Calculated properties

Task: estimate the AM05 result for 2H-AlP ((0001) plane strained biaxially by -0.8%).
Answer: calculated VBM–CBM gap 1.88 eV
In experiments on unstrained AlP (F-43m), the band gap is 2.45 eV (300 K, indirect).

Q: What does LMBJ give for monoclinic MgGeO$_{3}$ (space group P2$_{1}$/m) ((001) plane strained biaxially by +2.4%)?
A: The calculated VBM–CBM gap is 5.66 eV.
In the lab, unstrained MgGeO3 (Pbca) shows an optical gap of 5.68 eV (polycrystal, 295 K, diffuse reflectance).

Task: estimate the HSE06 result for chalcopyrite MgGeP$_{2}$ ([100], [001] shear strain component = +1.5%).
Answer: calculated VBM–CBM gap 2.09 eV
Measurements on unstrained MgGeP2 (sphalerite, F-43m) find a band gap of 2.0 eV.

Q: What does GGA-PBEsol give for Ba2CaMg6Sb6 (space group P-31m)?
A: The calculated VBM–CBM gap is 0.83 eV.

Task: estimate the HSE06 result for tetragonal BiHfMg (space group P4/nmm).
Answer: calculated VBM–CBM gap 0.00 eV

Task: estimate the HSEsol result for monoclinic AuLaS$_{2}$ (space group P2$_{1}$/m) (uniaxially strained by +3.6% along [100], zero transverse strain).
Answer: calculated VBM–CBM gap 2.28 eV

Task: estimate the HSE06 result for tetragonal Co$_{3}$Ru$_{3}$MoTa (space group P4mm).
Answer: calculated VBM–CBM gap 0.00 eV

Task: estimate the TASK result for orthorhombic N$_{2}$O (space group Pnma).
Answer: calculated VBM–CBM gap 7.24 eV